First-principles data

DFT-PBE predicts that HgMgS2 (P3m1, No. 156) (remark: without LO-TO splitting) has a maximum zone-center phonon frequency (no LO-TO splitting) of 311 cm-1.
In the lab, unstrained PbF2 (cubic, Fm-3m) shows a band gap of 5.0 eV. HSE06@PBE gives α-PbF2 (Pnma) (-0.5% biaxial strain in the (010) plane) a computed E_g^dir of 5.781 eV.
DFT-PBE gives wurtzite MgTe (P63mc) (-0.5% biaxial strain in the (0001) plane) a m_e* of 0.17 m₀.
TPSS predicts that Nb2W2Mo (Cm, No. 8) ((001) biaxial strain, ε_∥ = +3%, ε_⊥ = 0) has a density of states within about 0.2 eV of the Fermi energy of 0.548 states/eV per atom.
PET-OMat-S (machine-learned potential) predicts that RuNiGe2 (P2_1, No. 4) has an enthalpy of formation of -0.25 eV/atom.
Measurements on LuNbO4 (C2/c) find a static permittivity of 17.4 (ceramic, microwave frequency (GHz)). DFT-PBEsol predicts that LuNbO4 (P2/c, No. 13) has a low-frequency dielectric constant of 18.1.
Stillinger-Weber (force field) gives CdHgZn2S4 (Cm, No. 8) (ε_biax = -1% in the (100) plane) an atomic volume of 22.0 Å3/atom.
Measurements on CrSb2 (orthorhombic marcasite, Pnnm) find an ordered moment of 1.9 μB (for Cr, neutron diffraction). DFT-PBE predicts that CrSb2 (Fdd2) has a density of states within about 0.4 eV of the Fermi energy of 0.323 states/eV per atom and a maximum atom-resolved spin moment of 2.632 Bohr magnetons.
optB88-vdW predicts that GaAlP2 (P-4m2) has an atomic volume of 21.2 Å3/atom.
PET-OMat-S (machine-learned potential) gives TiPdNi2Si8 (Cmmm, No. 65) a G_VRH of 52.27 GPa and a polycrystalline Young's modulus (Hill) of 137.6 GPa.
HSE03 gives Cd6SSe4Te (P3m1, No. 156) a computed VBM–CBM gap of 0.60 eV.
Experimentally, CdAs (Pbca) has a = 5.993, b = 7.819, c = 8.011 Å (powder, X-ray diffraction, on the paper's own axes). Experimentally, unstrained CdAs (orthorhombic, Pbca) has a density of 6.63 g/cm³. DFT-PBEsol predicts that CdAs (Pbca) (+0.8% biaxial strain in the (001) plane) has an a-axis length of 6.008 angstrom, a lattice parameter b of 7.882 angstrom, a c-axis length of 7.963 angstrom, a ρ of 6.600 g/cc, an average nearest-neighbour interatomic distance of 2.550 angstrom and a smallest first-neighbour distance of cadmium of 2.639 angstrom.
DFT-r2SCAN predicts that BAlN2 (P-6m2, No. 187) has a hole effective mass (harmonic mean over directions) of 1.000 m₀.
DFT-PBEsol gives anatase (TiO2) (ε_biax = +1% in the (001) plane) a strain energy of 1.902 meV/atom and an average of the two in-plane principal stresses (tension taken as positive) of 2.858 GPa.
PET-OMAD-S (machine-learned potential) predicts that MgPd6Au (P4/mmm, No. 123) has a B_0 of 165 GPa.
CHGNet 0.3.0 (machine-learned potential) gives La2ScAlO6 (P4/mmm) (at 4 GPa) an atomic volume of 12.0 Å3/atom.